* orthorhombic CsCu2I3 (Cmcm): r²SCAN+rVV10 cell length a 10.077 angstrom, cell length b 13.066 angstrom, lattice parameter c 6.178 angstrom [measured: a = 10.548, b = 13.172, c = 6.097 Å (diffraction, on the paper's own axes)]
* tetragonal RbPb2Br5 (I4/mcm), geometry from r2SCAN plus rVV10 nonlocal correlation: LC-ωPBE computed band gap 8.42 eV [measured: optical gap 3.47 eV (polarized optical absorption edge)]
* alpha-La2S3: revPBE+D3 formation energy per atom -2.34 eV atom⁻¹ [measured: formation enthalpy -1184 kJ/mol]
* hcp Ho (P63/mmc): vdW-DF2 cell length a 3.642 angstrom, lattice parameter c 5.670 angstrom [measured: a = 3.576, c = 5.617 Å (hcp, 293 K)]
* cubic Ni2MnGa (Fm-3m): BLYP cell length a 5.899 angstrom [measured: a = 5.825 Å (cubic L2_1 Heusler austenite, powder, neutron diffraction)]
* delta′-LiAl3: AM05 isotropic modulus of rigidity 47.4 GPa, orientation-averaged Young's modulus 116 GPa, isotropic transverse contraction ratio 0.223, C11 139 GPa, C12 35.1 GPa, C13 35.1 GPa
* 3C-SiC: revPBE+D3 average volume per atom 10.2 Å³ per atom [measured: volume 10.35 Å³/atom (diffraction)]
* KClO4 (Pnma): DFT-r2SCAN total (electronic + ionic) dielectric constant 5.8 [measured: static permittivity 5.9 (298 K, at 2 MHz)]
* perovskite TbScO3: DFT-r2SCAN cell length a 5.721 angstrom, cell length b 7.916 angstrom [measured: a = 5.723 Å (Pbnm b, on the paper's own axes)]
* schafarzikite (FeSb2O4): r²SCAN+D4 (remark: without LO-TO splitting) top zone-centre optical mode 713 1/cm [measured: highest zone-centre phonon 709 cm⁻¹ (polarised Raman)]
* β-MgMoO4: r²SCANh computed Eg^dir 5.08 eV [measured: band gap 4.97 eV (single crystal, optical absorption edge)]
* tetragonal InAlP2 (I-42d): BEEF-vdW cell length a 5.739 angstrom, lattice parameter c 11.410 angstrom